1. silver chromium diselenide (space group R3m, #160): r2SCAN + spin-orbit coupling MCA constant -0.092 MJ/m³, magnetic anisotropy energy (MAE) -0.046 meV per magnetic atom, spin-only magnetisation 0.44 T; vs experimental value: saturation moment per atom 0.7 μB (hexagonal delafossite-type, polar R3m, single crystal, in a saturating field, pulsed-field magnetization)
2. Y5Ru4Sn (space group P4/mmm, #123): r2SCAN plasma frequency 4.99 eV, √⟨v_F²⟩ 6.72 ×10⁵ m/s, ρ_0 × λ 13.9 ×10⁻¹⁶ Ω m², plasma frequency along the direction where it is lowest 3.11 eV, maximum plasma energy ħω_p 5.71 eV, electrical resistivity times electron mean free path (ρ·λ) for transport along the best axis 10.7 ×10⁻¹⁶ Ω m²